DFT (PBE) gives hexagonal Sr3GaN3 (strontium gallium nitride) in P6_3/m, no. 176 a V/N of 19.5 Å³/atom. Experiment gives it a volume of 19.25 Å³/atom (235 K, diffraction).